Computed values

defect stannite ZnIn₂Se₄ / HSE06@PBE / calculated band-gap energy: 1.7 eV [experimental value: ZnIn2Se4 (I-42m): band gap 1.82 eV (film, 293 K, optical absorption)]
tetragonal Sn₂FeNbO₆ (#123) / DFT (r2SCAN) / net magnetic moment μ: 0.5 μB per atom
FeAs2P2 (C2/c) / DFT (PBE) / atomic volume: 17 Å³ per atom
Cu3Au3Sn2 (P-6m2), +1.6% biaxial strain in the (10-10) plane / DFT (PBEsol) / lattice parameter c: 4.310 Å / ρ: 12.71 g/cm³ / mean distance to the closest neighbouring atom: 2.736 Å / shortest Au–neighbor distance in the first coordination shell: 2.727 Å / maximum first-shell Au–neighbour separation r_max: 3.281 Å / lattice strain Δd/d0 of the (101̄0) planes: -3.107 %
rhombohedral ordered Ga₀.₅Al₁.₅O₃ (#148), ordered, space group R3̄, 12% unlike pairs / DFT (PBEsol) / E_f: -2.8 eV atom⁻¹
trigonal ordered In₀.₅Ga₀.₅N (#156) / DFT (PBEsol) / atomic volume: 14 Å³ per atom
trigonal ordered MgSe₀.₇₅Te₀.₂₅ (#156) / SevenNet-0+D3(BJ) (machine-learned potential) / elastic tensor component C44: 14.93 GPa
CdZnGe2O6 (R3) / DFT (PBEsol) / ρ: 6.516 g/cm³ / mean distance to the closest neighbouring atom: 1.931 Å / length of lattice vector a: 5.071 Å / lattice parameter c: 14.39 Å / average distance from the Ge site to its 6 nearest neighbors: 1.919 Å
rhombohedral Hf₂Si₃C₅ (#160) / PET-MAD-S 1.6 (machine-learned potential) / min. optical phonon freq. at Γ (imag. as negative): 42.79 cm-1
tetragonal TiWCo₆ (#123), +1.5% (001) biaxial strain / DFT (LDA) / density of states within about 0.2 eV of the Fermi energy: 1.059 states/eV per atom
trigonal In₂AlAs₃ (#156) / DFT (PBEsol) / ρ: 5.056 g/cm³ / mean distance to the closest neighbouring atom: 2.541 Å / length of lattice vector a: 4.210 Å / lattice parameter c: 10.30 Å / average distance from the As site to its 4 nearest neighbors: 2.579 Å
ZrGeSi4N8 (F-43m) / DFT (PBEsol) / length of lattice vector a: 8.085 Å / ρ: 4.880 g/cm³ / mean distance to the closest neighbouring atom: 1.899 Å
orthorhombic PtNiSi₂ (#31), uniaxially strained by -3% along [010] / DFT (PBEsol) / atomic volume: 13 Å³ per atom
monoclinic Ti₄Ni₄GeSi₃ (#6), shear strain of +6.75% between the [010] and [001] directions / MACE-MPA-0 (machine-learned potential) / strain energy per atom: 19.32 meV per atom / shear component of the stress tensor: 6.773 GPa
monoclinic HfW₂TiSi₄ (#6), +1% (001) biaxial strain / DFT (r2SCAN) / density of states within about 0.2 eV of the Fermi energy: 0.252 states/eV per atom
zincblende GaAs (#216), external pressure of 3 GPa / PBE0@PBE / calculated minimum direct band gap: 2.294 eV [experimental value: GaAs (cubic, F-43m) at ambient pressure: band gap 1.4 eV (298 K)]
orthorhombic TiAl₂ (#65) / PET-OMat-S (machine-learned potential) / atomic volume: 16 Å³ per atom [experimental value: volume 16.09 Å³/atom (diffraction)]
rhombohedral LiAgH₂ (#166) / DFT (LDA) / atomic volume: 9 Å³ per atom
tetragonal TiMoN₂ (#123) / MACE-MPA-0 (machine-learned potential) (remark: without LO-TO splitting) / maximum zone-center phonon frequency (no LO-TO splitting): 424 cm-1
trigonal W₂Mo₂S₅Se₃ (#156), +3% (0001) biaxial strain / PBE+D3(BJ) / lattice strain Δd/d0 of the (0001) planes: -1.067 %
Cd3MnO4 (Pm-3m), -4.5% uniaxial strain along [001] / DFT (LDA) / net magnetic moment μ: 0.0 μB per atom
rhombohedral ordered In₀.₆₂₅Al₀.₃₇₅P (#160), ordered, space group R3m, 25% unlike pairs / SevenNet-0 (machine-learned potential) / E_f: -0.4 eV atom⁻¹
tetragonal Sr₂SnO₄ (#139), at the lattice parameters of Sr₂TiO₄ / DFT (PBEsol) / min. optical phonon freq. at Γ (imag. as negative): 119.5 cm-1
rhombohedral GeS (#160), -1% (0001) biaxial strain / DFT (LDA) / atomic volume: 18 Å³ per atom [experimental value: unstrained GeS (Pnma): volume 20.48 Å³/atom (diffraction)]
trigonal Al₂GaP₂As (#156), -1.5% (101̄0) biaxial strain / GFN1-xTB (tight binding) / atomic volume: 22 Å³ per atom
tetragonal Co₄Al₃B₂ (#123) / DFT (PBE) / largest local magnetic moment (spin contribution): 0.510 μ_B
orthorhombic Al₄P₂AsSb (#25), uniaxially strained by +1.5% along [001] / SevenNet-0 (machine-learned potential) / min. optical phonon freq. at Γ (imag. as negative): 73.22 cm-1
rhombohedral La₂WO₆ (#148) / DFT (PBE) / calculated minimum direct band gap: 3.104 eV
orthorhombic ordered W₀.₅Mo₀.₅O₃ (#25), +2.4% (001) biaxial strain / MS2 / calculated minimum direct band gap: 0.703 eV
hexagonal WN (#186), -2.4% (101̄0) biaxial strain / DFT (PBEsol) / calculated band-gap energy: 0.0 eV
cubic NbZn₃ (#221), at the lattice parameters of MnZn₃ / DFT (PBEsol) / min. optical phonon freq. at Γ (imag. as negative): 175.1 cm-1
zincblende Si₀.₅Ge₀.₅, shear strain of +3.38% between the [110] and [001] directions / DFT (PBEsol) / mean distance to the closest neighbouring atom: 2.381 Å / shortest Si–neighbor distance in the first coordination shell: 2.381 Å / maximum first-shell Si–neighbour separation r_max: 2.417 Å